Simulation summary

At the r²SCAN level, a neutral Ga monovacancy (V_Ga) in AlGaO₃ (No. 148) (40-atom supercell) shows a calculated widest band gap in the vicinity of the Fermi level of 4.152 eV and a calculated E_LUMO − E_HOMO of 0.286 eV. Experiment gives AlGaO3 (alloy, R-3c) a band gap of 6.45 eV (film, XPS energy-loss onset).
At the LDA level, Hf3CoRu2B3 (Amm2) shows an alloy formation enthalpy from the P6̄2m parent compounds HfRuB and HfCoB of 7.899 meV per atom.
At the PBE level, Sn₃AuZr₅ (No. 193) shows a formation energy of -0.6 eV atom⁻¹.
At the r²SCAN level, NbZrHfN₃(010) (No. 44) (film 9.0 angstroms in thickness) shows an E_surf of 1.6 J/m².